Simulation summary

Crystal; Space group; Case; Method; Remark; Volume per atom [A^3/atom]; experiment
ordered Zr0.5Ti0.5Mn2; P-3m1, trigonal; -; GGA-PBE; -; 13.5; -
InO7ScZn4; P63/mmc, hexagonal; -; CHGNet 0.3.0 (machine-learned potential); -; 12.8; -
Cd4HgSe2Te3; Imm2, orthorhombic; +1% biaxial strain in the (100) plane; PET-OMat-S+D3(BJ) (machine-learned potential); -; 32.6; -
Al5As3GaP3; Cm, monoclinic; -; GGA-PBE; -; 22.2; -
N6Nb3Ta2Zr; Cm, monoclinic; -0.75% uniaxial strain along [001]; PET-MAD-S 1.6 (machine-learned potential); -; 10.8; -
ClMn2P; P3m1, trigonal; no spin; GGA-PBEsol; -; 12.8; -
NaBiS2; R-3m; -0.5% biaxial strain in the (0001) plane; GGA-PBE; -; 24.3; -
H12N6O4Pd; C2/m, monoclinic; +2.4% biaxial strain in the (001) plane; rev-vdW-DF2; -; 9.0; -
CdHg4InSr2; R-3m, rhombohedral; -; GGA-PBE; -; 27.8; -
HfZr2TiO8; C222; +2% biaxial strain in the (001) plane; PET-OMAD-S (machine-learned potential); -; 13.5; -
LaLuO6Ti2; P4/mmm, tetragonal; -; MACE-MPA-0 (machine-learned potential); -; 11.9; -
GeO6Ti2; C2, monoclinic; -; GGA-PBE; -; 18.2; -
BaO6SnSrTi; Pmmm, orthorhombic; -; LDA+U; -; 12.8; -
antiperovskite Ti3InC; Pm-3m; -; SevenNet-l3i5 (machine-learned potential); -; 15.3; -
HfO8Si2Zr; C222, orthorhombic; -; GGA-PBE; -; 11.6; -
YbMg2Sb2; P-3m1; +1.5% biaxial strain in the (0001) plane; PET-OMat-S (machine-learned potential); doubtful: it relaxed to a cell whose proportions differ from the given one's by over 8%; 27.4; unstrained YbMg2Sb2 (P-3m1): volume 28.24 Å³/atom (diffraction)
Fe6CoNi5; P4/mmm; -; EAM (force field); -; 11.3; -
ordered WGe0.5Si1.5; I41md, tetragonal; +1% uniaxial strain along [001]; r²SCAN; -; 13.9; -
Ge9Si7; Pm; -; GFN1-xTB (tight binding); -; 23.2; -
hexagonal dinickel silicide; -; at 5 GPa; GGA-PBEsol; -; 10.4; Ni2Si (P63/mmc) at ambient pressure: volume 10.22 Å³/atom (diffraction)
Co2FePd; I4/mmm, tetragonal; -; EAM (force field); -; 12.3; -
CGeSiSn; Cm, monoclinic; +0.5% uniaxial strain along [001]; GGA-PBE; -; 18.9; -
AlGaO3; R3c, rhombohedral; +0.5% uniaxial strain along [0001]; GGA-PBEsol; -; 9.2; -
ordered Sn0.125Ge0.875; P3m1, trigonal; +1.5% biaxial strain in the (0001) plane; GFN1-xTB (tight binding); -; 25.7; -